| Formula | Symmetry | Case | Method | Remark | Result | experimental value |
|---|---|---|---|---|---|---|
| tetragonal ordered PbS0.2Se0.8 | No. 139 | (110) in-plane biaxial strain of -0.75% | PBEsol | - | cell volume per atom 28 Å^3/atom | - |
| orthorhombic HfNb7C2N6 | No. 25 | -3.6% (100) biaxial strain, out-of-plane dimension fixed | PET-OMat-S (machine-learned potential) | - | strain energy per atom 73.09 meV atom⁻¹; ⟨σ∥⟩ (tension positive) -31.94 GPa | - |
| Ni3O4 spinel | - | (001) in-plane biaxial strain of +2% | PET-OMat-S (machine-learned potential) | - | cell volume per atom 10 Å^3/atom | - |
| hexagonal ordered MnSe0.5Te0.5 | No. 187 | uniaxial strain ∥ [0001]: -1.2% | PBEsol | - | average electron speed at the Fermi level 3.234 10⁵ m/s; maximum atom-resolved spin moment 3.652 Bohr magnetons; strain energy per atom 0.855 meV atom⁻¹; uniaxial tensile stress (negative in compression) -0.892 GPa | - |
| ZrSe2 | P42/nmc | - | PBE | - | computed direct gap Eg,dir 0.538 eV | ZrSe2 (P-3m1): smallest direct gap 1.61 eV |
| hcp Hf | P63/mmc | - | PBEsol | - | cell volume per atom 22 Å^3/atom | volume 22.35 Å³/atom (diffraction) |
| tetragonal CrPO5 | No. 85 | - | r²SCAN | doubtful: it includes the strain energy of another functional's geometry | ΔEf -2.1 eV per atom | - |
| monoclinic ordered W0.5Mo0.5Si2 | No. 3 | - | PET-OMAD-S (machine-learned potential) | - | ΔEf -0.5 eV per atom | - |
| tetragonal NaGe5 | No. 113 | uniaxial strain ∥ [110]: -1% | MACE-MPA-0 (machine-learned potential) | - | strain energy per atom 0.599 meV atom⁻¹; uniaxial tensile stress (negative in compression) -0.884 GPa | - |
| orthorhombic GeTiCSn | No. 25 | - | PBE | without LO-TO splitting | highest phonon wavenumber at q = 0 (without LO–TO splitting) 568 cm-1 | - |
| rock-salt LuBi | Fm-3m | +0.8% uniaxial strain along [111] | PBEsol+D3(BJ) | - | electronic density of states near the Fermi level (within about 0.2 eV) 0.152 states/eV per atom; average electron speed at the Fermi level 8.039 10⁵ m/s; strain energy per atom 0.355 meV atom⁻¹; uniaxial tensile stress (negative in compression) 0.527 GPa | - |
| W2SiGe3 | Cm | - | PBEsol | - | average of the 4 shortest interatomic distances from the W site 2.545 Å | - |